MACE-MPA-0 (machine-learned potential) predicts that LaPdGeP (P4/nmm, no. 129) has a lowest optical phonon at the zone centre (negative if imaginary) of 58.41 cm⁻¹.
DFT (r2SCAN) predicts that L12 TaRh$_3$ (under uniaxial strain of -1.2% in the [110] direction) has a volume of 14.3 Å³ per atom. When unstrained TaRh3 (Pm-3m) is measured, the volume is 14.38 Å³/atom (diffraction).
PET-OMat-S (machine-learned potential) gives SbGa4As5 (R3m) (remark: without LO-TO splitting) a top optical phonon of 252 cm⁻¹.
DFT-PBEsol gives zirconium palladium antimonide (Zr$_2$PdSb$_3$) (P$\bar{4}$m2, no. 115) a volume of 21.8 Å³ per atom.
r2SCAN+D3(BJ)-ATM predicts that CsHgInBr6 (P312) (remark: without LO-TO splitting) has a top optical phonon of 184 cm⁻¹.
r2SCAN+D3(BJ) gives InSe (F-43m) a density of states within about 0.2 eV of the Fermi level of 0.600 states/eV per atom, a mean Fermi velocity of 4.761 10⁵ m/s and an energy relative to the R3m structure of 348.8 meV/atom.
MACE-MPA-0+D3(BJ) (machine-learned potential) predicts that Cu$_2$BrI (P4$_2$cm, no. 101) has a volume of 26.6 Å³ per atom.
WC predicts that Mg3AuZn2 (P4/mmm) has a density of states within about 0.2 eV of the Fermi level of 0.297 states/eV per atom, a Drude plasma energy (mean over directions) of 8.143 eV, a Drude plasma energy (in the basal plane) of 8.354 eV, a Drude plasma energy (along c) of 7.704 eV, a resistivity times mean free path, ρλ (mean over directions) of 9.159 10⁻¹⁶ Ω m² and a resistivity times mean free path, ρλ (in the basal plane) of 8.738 10⁻¹⁶ Ω m².